First-principles data

| compound | space group | case | functional | remark | result | expt. |
|---|---|---|---|---|---|---|
| Al3As2Ga2Sb3 | R3m, #160 | - | LAK | - | atomic volume 27.9 Å³ per atom | - |
| Zr3NbC4 | Pm-3m | - | PET-OMat-S (machine-learned potential) | - | longitudinal wave velocity of the polycrystalline aggregate 8.150 km/s; transverse elastic wave velocity in the polycrystal 4.943 km/s; Debye characteristic temperature from elastic data 699.1 K | - |
| rock-salt HfN | Fm-3m | -1.5% biaxial strain in the (001) plane | DFT (r2SCAN) | - | N(E) within ~0.2 eV of E_F 0.283 states/eV per atom; mean Fermi velocity ⟨v_F⟩ 11.38 10⁵ m/s | - |
| C5PbSi4 | P3m1, #156 | - | DFT (PBEsol) | without LO-TO splitting | highest phonon wavenumber at q = 0 (without LO–TO splitting) 910 cm-1 | - |
| Hg3SeTe2 | P3m1, #156 | - | DFT-LDA | - | E_form -0.15 eV atom⁻¹ | - |
| tungsten carbide (WC) | P63mc, #186 | under biaxial strain of +1% in the (0001) plane | DFT (r2SCAN) | doubtful | N(E) within ~0.2 eV of E_F 0.385 states/eV per atom | - |
| 413 MAX phase AlN3Ti4 | - | -3% [0001] uniaxial strain | GFN1-xTB (tight binding) | - | atomic volume 10.1 Å³ per atom | unstrained AlN3Ti4 (P63/mmc): volume 11.33 Å³/atom (diffraction) |
| A15 V3Si | Pm-3n | - | DFT (PBE) | - | E_form -0.47 eV atom⁻¹ | formation enthalpy -185.6 kJ/mol (powder, calorimetry) |
| CoNi2Cu | Cmmm | - | DFT (PBE) | - | total magnetic moment per atom 0.68 μ_B/atom | - |
| WTi3O8 | C2/m | +2.25% biaxial strain in the (010) plane | SCAN | - | calculated band-gap energy 0.00 eV | - |
| Hg2Na | Fd-3m, #227 | under an applied pressure of 2.5 GPa | MACE-MPA-0 (machine-learned potential) | - | atomic volume 25.0 Å³ per atom | Hg2Na (P6/mmm) at ambient pressure: volume 23.58 Å³/atom (diffraction) |
| B2CuLiSi2 | P-3m1, #164 | - | DFT (PBEsol) | - | N(E) within ~0.2 eV of E_F 0.153 states/eV per atom | - |
| AsBrFe2 | P-6m2, #187 | - | DFT (PBE) | doubtful: it includes the strain energy of another functional's geometry | E_form 0.15 eV atom⁻¹ | - |
| Ca3Mn2O7 | Cmcm, #63 | -3.6% biaxial strain in (001), no Poisson relaxation | DFT (PBEsol) | - | total magnetic moment per atom 0.50 μ_B/atom | - |
| GaIn4N6Sc | P3m1, #156 | under biaxial strain of +1% in the (0001) plane | SevenNet-0 (machine-learned potential) | - | strain energy per atom 1.918 meV atom⁻¹; average in-plane normal stress (+ tensile, − compressive) 1.999 GPa | - |
| Al2TaNbO8 | C2 | - | DFT (PBEsol) | - | harmonic mean of the directional hole effective masses 1.013 mₑ | - |
| titanium dihydride (TiH2) | Fm-3m, #225 | using the ZrH2 cell parameters | DFT (PBE) | - | N(E) within ~0.2 eV of E_F 0.755 states/eV per atom; mean Fermi velocity ⟨v_F⟩ 1.609 10⁵ m/s; elastic modulus C11 51.95 GPa; elastic modulus C12 40.57 GPa; elastic modulus C44 -13.06 GPa | - |
| tetragonal zirconium dioxide | - | - | GW (G0W0@PBE) | - | calculated min. direct gap 5.652 eV | ZrO2 (tetragonal, P42/nmc): smallest direct gap 5.87 eV (film, nanostructure, 5 nm layers in Al2O3 nanolaminate, Al2O3 absorption subtracted, optical transmission and reflection) |
| GeLaRu3Si | P63/mmc, #194 | - | DFT (PBEsol) | - | ρ_calc 8.979 g cm⁻³; mean distance to the closest neighbouring atom 2.584 Å; a-axis length 5.604 Å; lattice constant c 7.382 Å | - |
| CsCl-type ruthenium monosilicide | - | - | DFT-LDA | doubtful | N(E) within ~0.2 eV of E_F 0.126 states/eV per atom | - |
| AsGa3P2 | Imm2, #44 | - | DFT-LDA | - | E_form -0.38 eV atom⁻¹ | - |
| VNb2TaC4 | R3m | - | DFT-LDA | - | N(E) within ~0.2 eV of E_F 0.405 states/eV per atom | - |
| Bi2GeTe4 | - | 2D slab | DFT (PBEsol) | - | a-axis length 4.264 Å; mean distance to the closest neighbouring atom 3.001 Å; height difference Δz between the highest and lowest atoms 11.13 Å | - |
| ordered Sc0.5Ga0.5N | R3m, #160 | - | DFT (PBE) | without LO-TO splitting | highest phonon wavenumber at q = 0 (without LO–TO splitting) 619 cm-1 | - |
| β-H2NiO2 | - | +1.5% biaxial strain in (0001), no Poisson relaxation | LDA+U | - | maximum spin magnetic moment on a single atom 1.676 μ_B; strain energy per atom 2.499 meV atom⁻¹; average in-plane normal stress (+ tensile, − compressive) 4.225 GPa | unstrained H2NiO2 (beta, brucite type, P-3m1): ordered moment 2 μB (powder, for Ni, neutron diffraction) |
| AlGaNP | R3m, #160 | under an applied pressure of 10 GPa | PBEsol+D3(BJ) | without LO-TO splitting | highest phonon wavenumber at q = 0 (without LO–TO splitting) 584 cm-1 | - |
| Ba2O6SnTi | P4/mmm, #123 | under an applied pressure of 8 GPa | hybrid DFT (HSE06) | - | calculated band-gap energy 4.13 eV | - |
| Al4SSe2Te | - | 2D slab, +2% in-plane uniaxial strain perpendicular to the shortest lattice vector | PBE0@PBE | - | calculated band-gap energy 2.81 eV | - |
| Li16N8OTa2 | R-3, #148 | under biaxial strain of -0.75% in the (0001) plane | DFT (PBE) | - | a-axis length 5.935 Å; lattice constant c 25.64 Å; ρ_calc 3.827 g cm⁻³; mean distance to the closest neighbouring atom 2.005 Å; smallest first-neighbour distance of oxygen 1.988 Å; longest O bond length in the first coordination shell 2.028 Å | - |
| ordered WGe0.8Si1.2 | Cm, #8 | under biaxial strain of -1% in the (001) plane | DFT (PBEsol) | - | atomic volume 13.7 Å³ per atom | - |
| GaAlSb2 | R3m | - | DFT (PBEsol) | - | lowest zone-centre optic mode frequency (negative when imaginary) 45.11 cm-1 | - |
| HfMoC | Pnma | - | MACE-MPA-0 (machine-learned potential) | - | E_form -0.41 eV atom⁻¹ | - |